Simulation summary

Sn2Si5 (#160)
functional: PET-OMAD-S (machine-learned potential)
VRH shear modulus G: 31.74 GPa
E_VRH: 82.36 GPa
elastic stiffness coefficient c11: 110.3 GPa
elastic stiffness coefficient c12: 45.54 GPa
elastic stiffness coefficient c13: 42.54 GPa
elastic stiffness coefficient c33: 129.4 GPa

T′-La2CuO4 (I4/mmm), +1.5% shear strain between [100] and [001]
functional: PBEsol
mean nearest-neighbour (NN) spacing: 2.191 angstrom
shortest Cu–neighbor distance in the first coordination shell: 1.981 angstrom
distance from copper to the furthest atom in its first coordination sphere: 1.981 angstrom

GaAlSe3 (#12)
functional: AM05
remark: doubtful: the gap is so narrow that the bands may be crossed or inverted
computed band gap: 0.1 eV

TiMoS2Se2 (#156), uniaxially strained by -1.5% along [1-100]
functional: vdW-DF-cx
remark: doubtful
electronic DOS in a window of about ±0.2 eV centered on the Fermi energy: 0.215 states/eV per atom

m-HfO2, uniaxially strained by +3% along [010]
functional: PBE
volume: 12 Å³ per atom
observed: unstrained HfO2 (P21/c): volume 11.53 Å³/atom (diffraction)

ScInO3 (#194), under 4.5 GPa pressure
functional: PBEsol
volume: 12 Å³ per atom

GeMoCS (#187)
functional: PW91
remark: doubtful: it includes the strain energy of another functional's geometry
ΔEf: 0.3 eV atom⁻¹

Sc2InGaS6 (R3)
functional: MS2
remark: doubtful: it includes the strain energy of another functional's geometry
ΔEf: -1.3 eV atom⁻¹

MoFeGe (#189)
functional: PET-OMat-S (machine-learned potential)
remark: not the ground state
VRH shear modulus G: 71.94 GPa
E_VRH: 188.1 GPa
elastic stiffness coefficient c11: 251.4 GPa
elastic stiffness coefficient c12: 91.41 GPa
elastic stiffness coefficient c13: 134.9 GPa
elastic stiffness coefficient c33: 242.4 GPa

HfZrTiSiO8 (P2)
functional: LDA
volume: 12 Å³ per atom

MnP-type FeP (#62)
functional: PET-OMat-S (machine-learned potential)
volume: 11 Å³ per atom
observed: volume 11.80 Å³/atom (diffraction)

cubic PdSe2, ε_biax = +3% in the (010) plane
functional: rev-vdW-DF2
electronic DOS in a window of about ±0.4 eV centered on the Fermi energy: 0.585 states/eV per atom
strain energy per atom: 10.01 meV atom⁻¹
average in-plane stress (σxx + σyy)/2 (tensile > 0): 2.799 GPa